Computed values

Crystal  Symmetry  Functional  Result  experiment
orthorhombic InS  -  r2SCAN+rVV10  r2SCAN phonon thermal conductivity in the a direction at 300 K from Boltzmann transport theory 3.38 W/m-K; b-axis lattice thermal conductivity at 300 K from the Boltzmann transport equation with r2SCAN 5.65 W/m-K; lattice thermal conductivity along the c axis at 300 K (BTE, r2SCAN) 7.94 W/m-K; phonon mean-free-path at a normalised accumulated thermal conductivity of 0.5 at 300 K (Peierls–Boltzmann equation, r²SCAN) 81.0 nm; direction-averaged phonon thermal conductivity of the isotopically pure crystal at 300 K from the Boltzmann transport equation with r2SCAN 5.67 W/m-K; fractional four-phonon contribution to the inverse lifetime of heat-carrying phonons at 300 K from Boltzmann transport theory at the r2SCAN level 7.3 %  -
PbZr3O4F6  Fm-3m  r2SCAN  total magnetic moment per atom 0.00 μB/atom  -
La3Ga5O12  Ia-3d, cubic  r2SCAN  shear elastic modulus 76 GPa; Young modulus 197 GPa  -
RbAg2AsS4  I222, orthorhombic  HSE06  total magnetic moment per atom 0.00 μB/atom  -
(02-21)-oriented Mn12Ge5 surface  R32, rhombohedral  r2SCAN  surface energy 1.31 J/m^2  -
CsHgBr3  P3121, trigonal  r2SCAN+rVV10  cell volume per atom 36.0 Å3/atom  CsHgBr3 (P32): volume = 37.04 Å³/atom (296 K, diffraction)
thortveitite-type In2Ge2O7  -  HSE06  calculated smallest direct band-gap energy Eg,dir 3.86 eV  band gap = 4.43 eV
CuMg2InS4  I-42m, tetragonal  Boltzmann equation in the hybrid HSE06  relative coherence contribution to the lattice thermal conductivity at 300 K (BTE, HSE06) 2.68 %; highest-to-lowest directional ratio of lattice thermal conductivity κl at 300 K obtained by solving the BTE with HSE06 1.23; κL along the lowest-κ direction at 300 K (HSE06, BTE) 6.57 W/m-K; HSE06 mean relative line width of the phonon modes at 300 K from the Peierls-Boltzmann equation 2.49 %; orientation-averaged phonon thermal conductivity at 300 K calculated with the HSE06 hybrid functional 7.6 W/m-K  -